crystal & space group & measured & functional & remark & volume per atom [Å^3/atom] \\
\hline
Hf$_2$Nb$_2$CN$_2$ & Imm2 & - & PBEsol & - & 12.6 \\
tetragonal CsPbBr$_3$ & - & CsPbBr3 (Pnma): volume 39.83 Å³/atom (diffraction) & MACE-MPA-0 (machine-learned potential) & - & 42.3 \\
ZrTi$_2$Pd$_4$Sb$_4$ & I$\bar{4}$2m & - & HSE06 & - & 21.4 \\
BaAg$_2$F$_{12}$ & P$\bar{4}$m2 & - & HSE06+D3 & - & 17.3 \\
zinc-blende MgSe & F-43m & - & HSE06 & - & 26.3 \\
BaPtO3 & P63mc, hexagonal & - & PBEsol & - & 15.4 \\
Ag6Al & C2/m & - & r²SCAN+D3(BJ)-ATM & - & 16.7 \\
Zr$_2$GaB & R$\bar{3}$m & - & PBEsol & - & 17.2 \\
CsRbInBr$_5$ & Pmmm & - & PBEsol+D3 & - & 37.8 \\
La2SnI2 & P-3m1 & - & HSE06+D3 & - & 41.0 \\
PbHgSeS & Pm & - & r2SCAN & - & 28.5 \\
Ca$_2$IrRhZn$_4$ & Amm2 & - & r2SCAN & - & 18.9 \\
Cu$_4$MoWSe$_8$ & I$\bar{4}$m2 & - & r²SCAN+rVV10 & - & 23.9 \\
FeRu$_2$Ni$_2$Cu & C2 & - & PET-OMat-S (machine-learned potential) & not the ground state & 12.1 \\
LiSc$_4$AgZn$_2$ & C2/m & - & r2SCAN & - & 19.4 \\
Pd6NiIn5 & Immm & - & r²SCAN+rVV10 & - & 16.5 \\
HgGePAs & Cc & - & MACE-MPA-0 (machine-learned potential) & - & 24.4 \\
CsKS2 & Imm2 & - & PBEsol & - & 37.1 \\
Fe2NiB2 & Immm & - & MACE-MPA-0 (machine-learned potential) & - & 8.7 \\
Ba3Sr3SnGeO2 & R-3m & - & PBEsol & - & 28.4 \\
ScInS$_2$ & R$\bar{3}$m & - & PET-OMAD-S (machine-learned potential) & - & 21.6 \\
BaCaZn$_2$Sn$_2$ & Imm2 & - & PET-OMat-S (machine-learned potential) & - & 29.1 \\
HfSeTe & Cm & - & r²SCAN+D3(BJ) & - & 28.4 \\
Ga$_4$GeSb$_2$Te & I$\bar{4}$2m & - & MACE-MPA-0 (machine-learned potential) & - & 28.6 \\
InAl3As4 & Pmm2 & - & vdW-DF3-opt2 & - & 24.5 \\
IrRh$_2$Al$_4$ & Cmmm & - & PBEsol & - & 14.6 \\
In3GaSb2Bi2 & C2 & - & r2SCAN & - & 35.1 \\
Bi$_6$Se$_4$S$_2$Te$_3$ & Cm & - & r²SCAN+D3(BJ) & - & 30.2 \\
Mg$_{12}$Zn$_2$AlGa & P4/mmm & - & PBEsol & - & 20.0 \\
MgAl2O4 & Cmcm & MgAl2O4 (Fd-3m): volume 9.45 Å³/atom (diffraction) & PBEsol & - & 8.6 \\
Nb$_2$W$_3$Mo$_4$ & P$\bar{3}$m1 & - & r2SCAN & - & 16.2 \\
V4SeS3 & Pm & - & PET-OMat-S (machine-learned potential) & - & 14.2 \\